Calculated properties

DFT-PBEsol predicts that the (010) surface of In3PAsSb (Cm) (8.7 Å film) has a calculated direct band gap of 0.972 eV. DFT-HSE06 predicts that monoclinic Sn₂PtSSe₅ (Cm) has a calculated direct band gap of 1.789 eV. HSE06@PBE predicts that the (101̄0) surface plane of wurtzite cadmium(II) sulfide (film 3.6 angstroms in thickness) has a calculated direct band gap of 2.919 eV. In experiments on bulk CdS (wurtzite, P63mc), the band gap is 2.45 eV. HSEsol gives 4H-zinc(II) sulfide a calculated direct band gap of 3.123 eV. Measurements on it find a band gap of 3.85 eV (4H). PBE+D3(BJ) gives the (101̄0) surface plane of 4H-carborundum (H-terminated 10.7 Å slab) a calculated direct band gap of 2.569 eV. As measured, bulk SiC (cubic, F-43m) has a smallest direct gap of 6.0 eV (300 K). DFT-r2SCAN gives β-Ga2O3 (C2/m) a calculated direct band gap of 3.290 eV. Measurements on Ga2O3 (C2/m) find a smallest direct gap of 4.76 eV (β, monoclinic). vdW-DF-C09 predicts that the (100) surface plane of orthorhombic perovskite strontium hafnium oxide (Pnma) (film 11.6 angstroms in thickness) has a calculated direct band gap of 3.775 eV. As measured, SrHfO3 (Pnma) has a band gap of 6.1 eV (film, spectroscopic ellipsometry). WC predicts that the (100) surface plane of orthorhombic RbO (Immm) (film 6.2 angstroms in thickness) has a calculated direct band gap of 0.829 eV.